Simulation summary

r2SCAN gives BaRu2O7 in C2 a theoretical band gap of 0.19 eV.

r2SCAN predicts that Hf4Fe5Co2Ni in P2 has a theoretical band gap of 0.00 eV.

HSE06 predicts that CaLu2HfO6 in P2_1 has a theoretical band gap of 6.56 eV.

HSE06+D3 predicts that Sr2HfGeO6 in C2/m has a theoretical band gap of 6.62 eV.

HSE06 predicts that Rb3Pt2Sc3S10 in Cm has a theoretical band gap of 1.72 eV.

r2SCAN predicts that MgSn2F6 in Pnnm has a theoretical band gap of 4.37 eV.

r2SCAN gives cubic double perovskite Cs2BiAuBr6 a theoretical band gap of 0.45 eV.

HSE06 predicts that FeTe2 in Pa-3 has a theoretical band gap of 0.00 eV. Measurements on FeTe2 (marcasite, Pnnm) find a band gap of 0.92 eV (polycrystal, thermal gap, from data above 600 K).

HSE06 predicts that Cu3BrCl2 in I4/mmm has a theoretical band gap of 2.10 eV.

r2SCANh predicts that Li4SCl2 in I-42m has a theoretical band gap of 3.93 eV.

r2SCAN predicts that BaRe(PO4)2 in C2/m has a theoretical band gap of 1.93 eV.

DD-r2SCANH with spin-orbit coupling gives IrTeBr in P6_3mc a theoretical band gap of 1.85 eV.

r2SCAN+D4 predicts that Se3Br2 in C2/m has a theoretical band gap of 1.65 eV.

HSE06 gives CsInF4 in P4/mmm a theoretical band gap of 6.41 eV.

r2SCAN predicts that VCoNi in Imm2 has a theoretical band gap of 0.00 eV.

HSE06 gives AlTiBO5 in P2_1 a theoretical band gap of 4.48 eV.

PBE gives AlZrF6 in Fm-3m a theoretical band gap of 0.16 eV.

r2SCAN+rVV10 gives Tl4CdI6 in P4/mnc a theoretical band gap of 2.32 eV. Measurements on it find a band gap of 2.8 eV.

r2SCAN+U predicts that LiZnFeV2O8 in P1 has a theoretical band gap of 2.62 eV.

r2SCAN predicts that CoZn in Fd-3m has a theoretical band gap of 0.00 eV.

r2SCAN+U gives Na3FeO4 in C2/m a theoretical band gap of 0.00 eV.

HSE06 predicts that CsLa2CuSe6 in C2/m has a theoretical band gap of 0.72 eV.

r2SCAN+D4 predicts that LiAuI2 in P-42m has a theoretical band gap of 1.87 eV.

HSE06 gives As2Te3 in P-3m1 a theoretical band gap of 0.52 eV. In experiments on As2Te3 (C2/m), the band gap is 1.0 eV (298 K).

r2SCAN predicts that PbTi2F10 in P-1 has a theoretical band gap of 4.72 eV.

r2SCAN+U predicts that MnO(OH) in Pnma has a theoretical band gap of 1.72 eV.

r2SCAN+rVV10 predicts that half-Heusler TaFeSb has a theoretical band gap of 1.08 eV. Experimentally, it has a band gap of 0.53 eV (room-temperature FTIR reflectance).

r2SCAN+rVV10 predicts that Cs2Be3TeS3 in Cc has a theoretical band gap of 2.94 eV.

HSE06 predicts that ScAl3C3 in P63/mmc has a theoretical band gap of 0.74 eV.

r2SCAN predicts that NaAgO2 in Cmme has a theoretical band gap of 0.93 eV.

HSE06 predicts that K2RhO2 in Immm has a theoretical band gap of 1.89 eV.

r2SCAN+rVV10 predicts that Al2TiO5 in Cc has a theoretical band gap of 3.60 eV.